When MgY2GeS6 (P-6m2) is calculated with PET-MAD-S 1.6 (machine-learned potential), the lowest zone-center optical phonon frequency (negative if imaginary) is -53.26 cm^-1.

We ran PET-OMat-S (machine-learned potential) on the lanthanum bismuth aluminum oxide La2BiAlO6 (#123) and found that its lowest zone-center optical phonon frequency (negative if imaginary) is -248.9 cm^-1.

When the indium gallium antimonide InGaSb2 (#156) (-2% uniaxial strain parallel to [11-20]) is calculated with PBEsol, the lowest zone-center optical phonon frequency (negative if imaginary) is 27.77 cm^-1.

We ran MACE-MPA-0 (machine-learned potential) on V2MoRu intermetallic (#225) (1.5 GPa) and found that its lowest zone-center optical phonon frequency (negative if imaginary) is 188.9 cm^-1.

We ran MACE-MPA-0 (machine-learned potential) on Fe3CoNi intermetallic (#160) and found that its lowest zone-center optical phonon frequency (negative if imaginary) is 54.88 cm^-1.

We ran r²SCAN on NaSnP (P63mc) and found that its lowest zone-center optical phonon frequency (negative if imaginary) is 36.75 cm^-1.

When NbRe intermetallic (#65) is calculated with r²SCAN, the lowest zone-center optical phonon frequency (negative if imaginary) is 152.6 cm^-1.

We ran PBE on Pt2ZnAg (P4/mmm) and found that its lowest zone-center optical phonon frequency (negative if imaginary) is 87.98 cm^-1.

When a sheet of FeS (on the lattice of FeSe) is calculated with SevenNet-0 (machine-learned potential), the lowest zone-center optical phonon frequency (negative if imaginary) is 158.9 cm^-1.

We ran PET-OMAD-S (machine-learned potential) on ScTaAlAs (Pmmn) and found that its lowest zone-center optical phonon frequency (negative if imaginary) is -70.58 cm^-1.

We ran PBE on beta-trisilicon tetranitride (#176) and found that its lowest zone-center optical phonon frequency (negative if imaginary) is 176.3 cm^-1 and its one-third of the trace of the high-frequency dielectric tensor is 4.272. Experimentally, Si3N4 (P63/m) has an electronic permittivity of 4.

When a 2D sheet of gallium monoselenide (GaSe) is calculated with PBEsol, the lowest zone-center optical phonon frequency (negative if imaginary) is 49.18 cm^-1.